First-principles data

RPBE run on Ge₅Si (space group Imm2) finished: lowest zone-center optical phonon frequency (negative if imaginary) = 77.38 1/cm
DFT (PBE) run on GeSi2N4 (space group Pm), -3% uniaxial strain along [001] finished: average electron effective mass = 0.41 m_e
DFT (PBEsol) run on Nb₄CN₃ (space group P-6m2) finished: calculated density = 8.203 g cm⁻³, mean NN distance = 2.216 Å
DFT (PBE) run on MgHgPtGd (space group F-43m) finished: cell volume per atom = 21 Å³/atom
DFT-LDA run on AuAlNI (space group R3m) (remark: doubtful: it relaxed to a cell whose proportions differ from the given one's by over 8%) finished: calculated electronic band gap = 0.0 eV
optB88-vdW run on RuZrPBr (space group Pmm2) finished: mean carrier speed at the Fermi energy = 5.013 10⁵ m/s
DFT (PBE) run on Heusler SnCuRh₂ (space group Fm-3m), +3.6% biaxial strain in the (001) plane, other dimensions held finished: mean NN distance = 2.758 Å, shortest bond length from Rh to its first coordination sphere = 2.758 Å, distance from Rh to its farthest first-shell neighbor = 2.758 Å
PBE+U run on V2InSbO6 (space group P1) finished: cell volume per atom = 12 Å³/atom
r²SCAN+rVV10 run on AlN (aluminium nitride), two-dimensional crystal, +1.6% biaxial strain in its plane finished: IP = 5.6 eV
AM05 run on bcc elemental sodium finished: cell volume per atom = 37 Å³/atom [expt.: volume = 37.71 Å³/atom (5 K, diffraction)]
DFT (PBEsol) run on CoFe₃ (space group Cmmm), +0.8% uniaxial strain along [100] finished: magnetic moment = 2.2 μB per atom [expt.: unstrained Fe0.75Co0.25 (alloy, Im-3m): saturation moment per atom = 2.45 μB (magnetization)]
DFT (PBE) run on CuCdF₄ (space group P4/mmm) (remark: not the ground state) finished: magnetic moment = 0.0 μB per atom
DFT (PBE) run on AuHO₂, two-dimensional crystal, -1.5% uniaxial strain along a shortest lattice vector (remark: doubtful) finished: IP = 6.4 eV
PET-OMAD-S (machine-learned potential) run on Sn₂Cu₅Ag (space group Pm), +1.5% uniaxial strain along [100], other dimensions held finished: elastic strain energy = 1.287 meV atom⁻¹, σ_uniaxial (tensile > 0) = 1.845 GPa
r²SCAN+D3(BJ) run on In2Ga2Se3Te (space group P3m1) (remark: doubtful: the gap is so narrow that the bands may be inverted) finished: average electron effective mass = 0.12 m_e
DFT (PBEsol) run on ScYSi₂O₇ (space group C2), +3% biaxial strain in the (010) plane, other dimensions held finished: mean NN distance = 1.749 Å, shortest bond length from Y to its first coordination sphere = 2.247 Å, distance from Y to its farthest first-shell neighbor = 2.452 Å
DFT (PBEsol) run on Ta2O5 (space group Pmmn) finished: cell volume per atom = 14 Å³/atom [expt.: Ta2O5 (Pmmm): volume = 12.73 Å³/atom (diffraction)]
PET-OMat-S (machine-learned potential) run on cubic strontium titanium trioxide, +3% uniaxial strain along [001] finished: lowest zone-center optical phonon frequency (negative if imaginary) = -244.0 1/cm
DFT (PBE) run on Sn₃V₂Fe₃ (space group Ibam) finished: unit-cell edge length a = 9.900 Å, lattice parameter b = 10.14 Å, unit-cell edge length c = 5.161 Å
SevenNet-l3i5 (machine-learned potential) run on In2O (space group Pn-3m) finished: cell volume per atom = 24 Å³/atom
DFT (PBE) run on AlFeLa₂O₆ (space group P4/mmm), at 6 GPa finished: N(E) within ~0.2 eV of E_F = 0.254 states/eV per atom, spin polarisation near the Fermi level = -57.28 %
RPBE run on Mg2Zr3O8 (space group P63mc) finished: average electron effective mass = 2.02 m_e
DFT (PBE) run on ZrTi3Si2Ge2 (space group Pmmm) finished: calculated density = 5.546 g cm⁻³, mean NN distance = 2.654 Å, unit-cell edge length a = 3.749 Å, lattice parameter b = 4.561 Å, unit-cell edge length c = 7.638 Å, average distance from the Zr site to its 12 nearest neighbors = 2.896 Å
DFT (PBEsol) run on CsO (caesium peroxide) (space group Immm), +2% uniaxial strain along [001] finished: calculated electronic band gap = 1.7 eV